Calculated properties

zinc-blende InBi (110), 9.5 Å film; optB88-vdW; ionisation energy: 4.26 eV
ordered InSe0.5S0.5 [R3m], free-standing 2D crystal, 3 layers; DFT (LDA) (remark: doubtful); ionisation energy: 5.82 eV
KSbO3 (11-20) [R-3], 8.2 Å film; DFT-PBEsol; ionisation energy: 5.97 eV
Ga2CO (11-20) [R3m], 6.6 Å film; WC; ionisation energy: 5.06 eV
rhombohedral Sb2Se3 [R-3m], free-standing 2D crystal, 3 layers; rev-vdW-DF2; ionisation energy: 5.29 eV; vs lab value: Sb2Se3 (orthorhombic, Pbnm setting, Pnma): ionisation energy 5.13 eV ((100) face, XPS valence band edge and secondary electron cut-off)
GaAl4P3As2 (100) [Imm2], 4.0 Å film; PBE0@PBE; ionisation energy: 6.61 eV
ordered Ge0.5Si0.5O2 (010) [Cmmm], 6.1 Å film; DFT-PBEsol; ionisation energy: 8.00 eV
BiSbSeTe2 [C2/m], free-standing 2D crystal, 2 layers; HSE06@PBE; ionisation energy: 5.16 eV
t-HfO2 (100), 9.0 Å film; DFT (LDA); ionisation energy: 5.41 eV
In2Ga2AlSb5 (11-20) [R3m], 6.8 Å film; DFT (r2SCAN); ionisation energy: 4.89 eV
KBiS2 [R-3m], (11-20) surface, 6.1 Å film; DFT (LDA); ionisation energy: 4.49 eV
NiNbO4 (001) [P2/c], 9.9 Å film; DFT (r2SCAN); ionisation energy: 7.57 eV